Calculated properties

| crystal | symmetry | case | experiment | theory | remark | result |
|---|---|---|---|---|---|---|
| CsRbCaH4 | I4mm | - | - | PBEsol+D3(BJ) | - | static k value 9 |
| magnesium bromide MgBr2 | I-42d | - | - | DFT-r2SCAN | - | volume per atom 34 Å^3/atom |
| 1T-PdSe2 | P-3m1 | - | PdSe2 (Pbca): volume 21.20 Å³/atom (diffraction) | DFT (LDA) | - | volume per atom 19 Å^3/atom |
| calcium magnesium oxide Ca2MgO3 | Immm | at 1.5 GPa | - | r²SCAN+D4 | - | volume per atom 12 Å^3/atom |
| lithium strontium oxide Li2SrO2 | P-3m1 | - | - | DFT-PBEsol | - | heat of formation -2.2 eV atom⁻¹ |
| Sc4O2SbTe | P-6m2 | - | - | DFT-r2SCAN | - | heat of formation -1.9 eV atom⁻¹ |
| MgAuSb | F-43m | - | - | DFT-HSE06 | doubtful: it includes the strain energy of another functional's geometry | heat of formation -0.5 eV atom⁻¹ |
| Rb2Na2STe | P4mm | - | - | PET-OMat-S (machine-learned potential) | - | volume per atom 33 Å^3/atom |
| Sc3NiCu2 | Cmmm | +3% biaxial strain in the (001) plane, other dimensions held | - | DFT-PBEsol | - | wavenumber of the lowest-lying optical phonon at the Brillouin zone centre (negative if imaginary) 36.50 cm⁻¹ |
| titanium chromium nitride TiCrN | P4/nmm | - | - | DFT-HSE06 | - | c33 431.6 GPa; c44 155.0 GPa; νH 0.263; polycrystalline longitudinal sound velocity 9.060 km s⁻¹; vt (polycrystal) 5.140 km s⁻¹; θD^el 787.5 K |
| lanthanum yttrium thallium telluride LaYTl2Te4 | P2/m | - | - | DSH | - | computed band gap 1.3 eV |
| BiTlSe3 | R3m | - | - | vdW-DF2 | without LO-TO splitting | top zone-centre optical mode 143 cm⁻¹ |